MgAg3Zn3 (P63/m, No. 176); DFT (r2SCAN); lattice constant a: 7.595 Å; lattice constant c: 4.477 Å; density: 8.079 g/cm³; mean distance to the nearest neighbour: 2.711 Å; shortest distance between two atoms: 2.690 Å
EuIr2Si2 (I4/mmm, No. 139); DFT (PBEsol); lattice constant a: 4.068 Å; lattice constant c: 10.08 Å; density: 11.80 g/cm³; mean distance to the nearest neighbour: 2.542 Å; shortest distance between two atoms: 2.393 Å; vs measured: a = 4.084, c = 10.111 Å (300 K, synchrotron powder diffraction)
CaRhCu4 (F-43m, No. 216), Ni dopant on a Cu site (Ni_Cu), 1 in 16; DFT (r2SCAN); lattice constant a: 6.954 Å; mean distance from the doped site to its 6 nearest neighbours: 2.446 Å; change in volume per atom: -0.445 %
La2Pt3HfGe4 (P-4m2, No. 115); DFT (r2SCAN); lattice constant a: 4.321 Å; lattice constant c: 10.85 Å
Pd3Ni5Ge4 (Pm, No. 6); DFT (r2SCAN); lattice constant a: 5.055 Å; lattice constant b: 3.669 Å; lattice constant c: 8.435 Å
AgAlO2 (Pna21, No. 33), Se dopant on an Al site (Se_Al), 1 in 8; DFT (r2SCAN); lattice constant a: 5.440 Å; lattice constant b: 7.061 Å; lattice constant c: 5.425 Å; mean distance from the doped site to its 4 nearest neighbours: 1.844 Å; change in volume per atom: 1.863 %
Sr2SnO4 (Cmce, No. 64), Hf dopant on a Sr site (Hf_Sr), 1 in 8; hybrid DFT (HSE06); lattice constant a: 5.880 Å; lattice constant b: 12.65 Å; lattice constant c: 5.751 Å; change in volume per atom: 2.936 %
Cd2HgTe3 (Cm); DFT (r2SCAN); lattice constant a: 17.18 Å; lattice constant b: 4.643 Å; lattice constant c: 11.05 Å
CuIn2Bi2 (C2/c), Mg substituting for In, 1 in 12; DFT (PBEsol); lattice constant a: 6.433 Å; lattice constant b: 12.10 Å; lattice constant c: 6.337 Å; mean distance from the doped site to its 9 nearest neighbours: 3.090 Å; change in volume per atom: -0.276 %
ordered Mg0.375Cd0.25Zn0.375Se (Pm, No. 6), Sb dopant on a Se site (Sb_Se) (site 7 of 8), 1 in 16; DFT (r2SCAN); lattice constant a: 7.194 Å; lattice constant b: 4.160 Å; lattice constant c: 14.05 Å; mean distance from the doped site to its 4 nearest neighbours: 2.755 Å; change in volume per atom: 1.493 %
Fe3Ge (Pm-3m, No. 221), Co dopant on a Fe site (Co_Fe), 1 in 24; DFT (r2SCAN); lattice constant a: 3.666 Å; mean distance from the doped site to its 12 nearest neighbours: 2.586 Å; change in volume per atom: 0.016 %
La3Rh9P2 (P-3m1, No. 164), As dopant on a P site (As_P), 1 in 4; DFT (r2SCAN); lattice constant a: 6.179 Å; lattice constant c: 7.452 Å; mean distance from the doped site to its 6 nearest neighbours: 2.381 Å; change in volume per atom: 1.323 %